First-principles data

PbSiP2 in I-42d, tetragonal, at the lattice parameters of CdSiP2
functional: HISS
DOS within ~0.2 eV of EF: 0.184 states/eV per atom

SnP3 in Pmm2, orthorhombic
functional: hybrid DFT (HSE06)
DOS within ~0.2 eV of EF: 0.215 states/eV per atom

V2NbC2 in C2/c, monoclinic
functional: hybrid DFT (HSE06)
DOS within ~0.2 eV of EF: 0.368 states/eV per atom

HfVN2 in Pmmn, orthorhombic
functional: hybrid DFT (HSE06)
remark: not the ground state; doubtful
DOS within ~0.2 eV of EF: 0.286 states/eV per atom

ordered Zr0.5Hf0.5Ru in P4/mmm, tetragonal
functional: WC
DOS within ~0.2 eV of EF: 0.269 states/eV per atom
avg. Fermi velocity vF: 5.144 10⁵ m/s

NbVCo2Sb2 in P-4m2, tetragonal
functional: DFT-PBEsol
DOS within ~0.2 eV of EF: 0.932 states/eV per atom
near-EF spin polarization: 87.80 %
largest atomic spin magnetic moment: 1.683 μB

RuSi in P2_1/c, monoclinic, at the lattice parameters of CoSi
functional: HSE12s
DOS within ~0.2 eV of EF: 0.225 states/eV per atom

LiMn3S4F2 in P-3m1, trigonal, +2% strain along [11-20], no Poisson relaxation
functional: DFT (LDA)
DOS within ~0.2 eV of EF: 0.383 states/eV per atom
near-EF spin polarization: 67.13 %
largest atomic spin magnetic moment: 4.218 μB

Mg3Ir2RhAl3 in P-62m
functional: DFT (LDA)
DOS within ~0.2 eV of EF: 0.381 states/eV per atom

Cu3Au-type VPt3
functional: hybrid DFT (HSE06)
DOS within ~0.2 eV of EF: 0.456 states/eV per atom
near-EF spin polarization: 51.26 %
largest atomic spin magnetic moment: 1.941 μB
experimental value: VPt3 (phase not stated): ordered moment = 1 μB (for V, 1.7 K, atomically ordered)

TiMoSe2Te2 in P-6m2
functional: DFT (LDA)
DOS within ~0.2 eV of EF: 0.439 states/eV per atom

V5Pd in Cmmm, orthorhombic
functional: hybrid DFT (HSE06)
DOS within ~0.2 eV of EF: 0.598 states/eV per atom

AuGa in P6_3/mmc, hexagonal
functional: hybrid DFT (HSE06)
DOS within ~0.2 eV of EF: 0.277 states/eV per atom
avg. Fermi velocity vF: 12.95 10⁵ m/s

Ca2Sn2AsP in P4mm
functional: mBEEF
DOS within ~0.2 eV of EF: 0.227 states/eV per atom

Cu7In in Fm-3m
functional: LDA (VWN)
DOS within ~0.2 eV of EF: 0.240 states/eV per atom

Pt3Pd in I4/mmm, -1.5% biaxial strain in the (001) plane
functional: LDA (VWN)
DOS within ~0.2 eV of EF: 1.848 states/eV per atom
avg. Fermi velocity vF: 3.244 10⁵ m/s

ZrVPb in I4/mmm, tetragonal
functional: r²SCAN+SOC
DOS within ~0.2 eV of EF: 0.597 states/eV per atom

Li2Hg2PSb in R3m, rhombohedral, at the lattice parameters of Li2Cd2PSb
functional: DFT (LDA)
DOS within ~0.2 eV of EF: 0.086 states/eV per atom

VWAgPt in Pmmm, orthorhombic
functional: rev-vdW-DF2
DOS within ~0.2 eV of EF: 1.025 states/eV per atom
avg. Fermi velocity vF: 3.267 10⁵ m/s

MnFe2ZnN in P4/mmm, tetragonal, ε_biax = -1% in the (110) plane
functional: DFT (r2SCAN)
DOS within ~0.2 eV of EF: 0.481 states/eV per atom
near-EF spin polarization: -66.85 %
largest atomic spin magnetic moment: 3.182 μB
strain energy Es: 2.297 meV atom⁻¹
average in-plane stress (σxx + σyy)/2 (tensile > 0): -3.171 GPa

FeTaF6 in Fm-3m, +2% uniaxial strain along [001]
functional: WC
DOS within ~0.2 eV of EF: 0.598 states/eV per atom
near-EF spin polarization: -100 %
largest atomic spin magnetic moment: 3.177 μB

CaLa2YRu in P4/mmm, tetragonal
functional: TPSS
DOS within ~0.2 eV of EF: 1.058 states/eV per atom

Al2NP in P-4m2, -2.4% uniaxial strain along [100]
functional: DFT-PBEsol
remark: doubtful: the average over energy may be far from the value at the Fermi level itself, and can even change the other way
DOS within ~0.2 eV of EF: 0.129 states/eV per atom

ordered Ta0.6Nb0.4 in R-3m, rhombohedral, at the lattice parameters of Ta3Mo2
functional: DFT (r2SCAN)
DOS within ~0.2 eV of EF: 1.201 states/eV per atom

Rh2GeSb in Pmc2_1, orthorhombic
functional: optB86b-vdW
DOS within ~0.2 eV of EF: 0.189 states/eV per atom

GaAg3 in P-6m2, hexagonal
functional: MS-PBEl
DOS within ~0.2 eV of EF: 0.215 states/eV per atom

IrO2 in P42/mnm
functional: r²SCAN+D3(BJ)-ATM
DOS within ~0.2 eV of EF: 0.476 states/eV per atom

WRu3 in Pm-3m, cubic
functional: AM05
DOS within ~0.2 eV of EF: 0.861 states/eV per atom
avg. Fermi velocity vF: 5.061 10⁵ m/s

L12 CrPt3, ε_biax = +0.75% in the (001) plane
functional: WC
DOS within ~0.2 eV of EF: 1.250 states/eV per atom
avg. Fermi velocity vF: 2.863 10⁵ m/s
near-EF spin polarization: 57.44 %
largest atomic spin magnetic moment: 2.698 μB
experimental value: unstrained CrPt3 (Pm-3m): ordered moment = 2.88 μB (for Cr, polarized neutron diffraction)

SrSnP in P4/nmm
functional: TM
DOS within ~0.2 eV of EF: 0.262 states/eV per atom

Si5C3Ge2 in I-4m2, +1.6% biaxial strain in the (001) plane
functional: r²SCAN-L
DOS within ~0.2 eV of EF: 0.114 states/eV per atom
average in-plane stress (σxx + σyy)/2 (tensile > 0): 3.254 GPa

RhAl3 in Pmmn
functional: TPSS
DOS within ~0.2 eV of EF: 0.119 states/eV per atom
ΔE (vs. P63/mmc phase): 33.49 meV atom⁻¹